DFT results

- ZrSiO₄ (#141): a learned potential, at 300 K with vibrations, on a structure that the potential relaxed and DFT didn't V(300 K) from an ML potential including phonons 10.87 Å^3/atom [lab value: volume = 10.91 Å³/atom (diffraction)]
- VZn₂O₄ (#74): a learned potential, at 300 K with vibrations, on a structure that the potential relaxed and DFT didn't V(300 K) from an ML potential including phonons 10.64 Å^3/atom
- Nb₂TiC₂ (#166): a learned potential, at 300 K with vibrations, on a structure that the potential relaxed and DFT didn't V(300 K) from an ML potential including phonons 12.45 Å^3/atom
- Ru₂ZrSc (#225): a learned potential, at 300 K with vibrations, on a structure that the potential relaxed and DFT didn't V(300 K) from an ML potential including phonons 16.67 Å^3/atom
- Cu2Sb-type MnAlGe (P4/nmm): a learned potential, at 300 K with vibrations, on a structure that the potential relaxed and DFT didn't V(300 K) from an ML potential including phonons 15.05 Å^3/atom [lab value: volume = 15.15 Å³/atom (diffraction)]
- HfZr4C4 (I4/m): a learned potential, at 300 K with vibrations, on a structure that the potential relaxed and DFT didn't V(300 K) from an ML potential including phonons 14.32 Å^3/atom
- LaZn9Al2 (I41/amd): a learned potential, at 300 K with vibrations, on a structure that the potential relaxed and DFT didn't V(300 K) from an ML potential including phonons 16.81 Å^3/atom
- Ti₃GaN₂ (#194): a learned potential, at 300 K with vibrations, on a structure that the potential relaxed and DFT didn't V(300 K) from an ML potential including phonons 11.80 Å^3/atom
- Ga₃Rh₄Tb₂ (#64): a learned potential, at 300 K with vibrations, on a structure that the potential relaxed and DFT didn't V(300 K) from an ML potential including phonons 16.98 Å^3/atom
- NiO (#225): a learned potential, at 300 K with vibrations, on a structure that the potential relaxed and DFT didn't V(300 K) from an ML potential including phonons 9.14 Å^3/atom [lab value: volume = 9.08 Å³/atom (diffraction)]